| formula | symmetry | functional | remark | result | observed |
|---|---|---|---|---|---|
| Ag8SiS6 | Pna21 | r2SCAN+D4 | it relaxed far from the starting structure | lattice constant a 15.000 Å; lattice parameter b 7.398 Å; c lattice constant 10.493 Å | a = 15.024, b = 7.428, c = 10.533 Å (diffraction, on the paper's own axes) |
| CsCl-type AuTm | - | RPBE | - | lattice constant a 3.588 Å | a = 3.52 Å (diffraction) |
| In<sub>4</sub>Te<sub>3</sub> | Pnnm, no. 58 | vdW-DF3-opt2 | - | lattice constant a 12.858 Å; lattice parameter b 15.643 Å; c lattice constant 4.495 Å | a = 12.749 Å (single crystal, single-crystal X-ray diffraction, on the paper's own axes) |
| Tl<sub>2</sub>TeBr<sub>6</sub> | P4/mnc, no. 128 | rVV10 | - | lattice constant a 7.317 Å; c lattice constant 11.179 Å | a = 7.468, c = 10.682 Å (diffraction) |
| Au<sub>2</sub>Lu | I4/mmm, no. 139 | r2SCAN0 | - | lattice constant a 3.640 Å; c lattice constant 8.944 Å | a = 3.623, c = 8.875 Å (MoSi2 type) |
| Li2In2GeSe6 | Cc | GGA-PBEsol | - | lattice constant a 12.673 Å; lattice parameter b 7.446 Å; c lattice constant 12.638 Å; lattice angle β 110.25 deg | a = 12.723, b = 7.453, c = 12.67 Å (single crystal, 296 K, single-crystal diffraction, on the paper's own axes) |
| CdTbCsSe<sub>3</sub> | Cmcm, no. 63 | revTPSS | - | lattice constant a 4.268 Å; lattice parameter b 16.191 Å; c lattice constant 11.073 Å | a = 4.261, b = 15.832, c = 11.11 Å (153 K, diffraction, on the paper's own axes) |
| B1 YN | - | r2SCANh | - | lattice constant a 4.890 Å | a = 4.877 Å (NaCl type, 296 K) |
| Mo<sub>3</sub>Al<sub>2</sub>O<sub>12</sub> | P2<sub>1</sub>/c, no. 14 | PBE0 | - | lattice constant a 15.542 Å; lattice parameter b 9.134 Å; c lattice constant 15.539 Å; lattice angle β 108.79 deg | - |
| B2 YIr | Pm-3m | HSE06+D3 | - | lattice constant a 3.356 Å | a = 3.4 Å (diffraction) |
| Rb<sub>4</sub>GeP<sub>4</sub>Se<sub>12</sub> | Pca2<sub>1</sub>, no. 29 | revPBE | it relaxed far from the starting structure | lattice constant a 15.516 Å; lattice parameter b 8.103 Å; c lattice constant 25.645 Å | a = 14.188, b = 7.357, c = 24.291 Å (293 K, diffraction, on the paper's own axes) |
| Fe<sub>2</sub>GeO<sub>4</sub> | Fd-3m, no. 227 | GGA-PBEsol | - | lattice constant a 8.340 Å | a = 8.411 Å (spinel, normal spinel) |